- monoclinic CrCsP [P2_1/m]: r2SCAN+rVV10 maximum magnetic moment on an individual atom 2.72 μB, volume magnetization μ_0M 0.10 T, spin polarization ratio at the Fermi energy (absolute value) 28 %
- monoclinic MnLiS2 [C2/m]: r²SCAN computed E_g (direct) 0.70 eV
- BaAuO2Br [Ama2], compare: mixture: GGA-PBE DFT-PBE atomic volume 22.83 Å³ per atom, ΔE_f (PBE) -1.214 eV atom⁻¹
- cubic MnRb2Cl6 [Fm-3m]: r2SCAN+rVV10 maximum magnetic moment on an individual atom 2.91 μB, volume magnetization μ_0M 0.00 T, energy gain of the FM state over the most stable alternative spin configuration -4 meV per magnetic atom
- orthorhombic Tl3BrF2 [Cmcm]: GGA-PBEsol magnetization M 0.00 Bohr magnetons per atom
- orthorhombic TlLiO2 [Pmc2_1]: r²SCAN density ρ 7.48 g cm⁻³
- Ca2ZnN2 [I4/mmm]: GGA-PBE ΔH_f -0.70 eV atom⁻¹ [observed: formation enthalpy -379 kJ/mol (298 K, calorimetry)]
- orthorhombic VFeCoO4 [Imma], double counting: fixed, kelvin: 600: PBEsol+DMFT at 600 K with a fixed double counting magnetic-ion character at the poorer band edge in DMFT, set to 0 if gapless or if a wide band determines the gap 0.0 %
- orthorhombic AuRbSe [Cmcm]: r2SCAN+rVV10 ΔH_f -0.82 eV atom⁻¹
- rhombohedral RhCoCl6 [R3]: r2SCAN+U maximum magnetic moment on an individual atom 2.60 μB, volume magnetization μ_0M 0.13 T, spin polarization ratio at the Fermi energy (absolute value) 99 %, energy gain of the FM state over the most stable alternative spin configuration -13 meV per magnetic atom
- rhombohedral Eu3O4H2 [R-3m]: GGA-PBE density ρ 6.77 g cm⁻³, energy above the convex hull of competing phases 17 meV/atom, E_coh per atom 4.75 eV atom⁻¹, DOS at E_F 0.38 per eV per atom
- tetragonal AlP [P4_2/mnm]: HSE V/N 21.5 Å³ per atom
- monoclinic SnRhAg2Se4 [P2/m]: r²SCAN V/N 21.0 Å³ per atom
- tetragonal RaNa2As2 [I4/mmm]: HSE06 with spin-orbit coupling computed bandgap 0.26 eV
- tetragonal Rh7Sc4Si6 [I4/mmm]: r²SCAN V/N 15.9 Å³ per atom
- cotunnite-type TaON: HSE magnetization M 0.00 Bohr magnetons per atom
- rhombohedral Hf2CrMn2N5 [R3m]: r2SCAN+rVV10 ΔH_f -1.27 eV atom⁻¹
- rhombohedral Ti3ScB4N2 [R-3m]: GGA-PBE K_0 246 GPa
- Ti2CrIr3Ga3 [P63/mcm]: GGA-PBE computed bandgap 0.00 eV
- hexagonal Be3Ni2Gd [P6/mmm]: r²SCAN magnetization M 1.28 Bohr magnetons per atom
- orthorhombic MnSm2N3 [Immm]: GGA-PBE density ρ 8.03 g cm⁻³, energy above the convex hull of competing phases -36 meV/atom, DOS at E_F 0.48 per eV per atom
- monoclinic Bi4Cs2S7 [C2/m]: r²SCAN computed bandgap 0.96 eV
- monoclinic Ti3Mg8Ca8Si5O32 [Pm]: r2SCANh computed bandgap 6.14 eV
- LiBiO2 [P4/nmm]: r2SCAN+D4 magnetization M 0.00 Bohr magnetons per atom
- hexagonal ZrBa3Sb2As3 [P6_3/mcm]: r²SCAN magnetization M 0.06 Bohr magnetons per atom
- ReNi [P-6m2]: GGA-PBE ΔH_f 0.06 eV atom⁻¹
- BaMnO2 [P21/m]: r2SCAN+U magnetization M 0.00 Bohr magnetons per atom
- TmCrO4 [I41/amd]: GGA-PBE density ρ 6.07 g cm⁻³, energy above the convex hull of competing phases -39 meV/atom, DOS at E_F 0.69 per eV per atom
- defect pyrochlore NbTlO3: r2SCAN+rVV10 ΔH_f -2.35 eV atom⁻¹
- rhombohedral Nb4ThC5 [R-3m]: r²SCAN V/N 12.4 Å³ per atom
- orthorhombic FeCoBi2O6 [Pmc2_1]: r2SCAN+U maximum magnetic moment on an individual atom 3.73 μB, volume magnetization μ_0M 0.09 T, energy gain of the FM state over the most stable alternative spin configuration -146 meV per magnetic atom
- orthorhombic MnKO2 [Cmcm]: r2SCAN+rVV10 V/N 16.4 Å³ per atom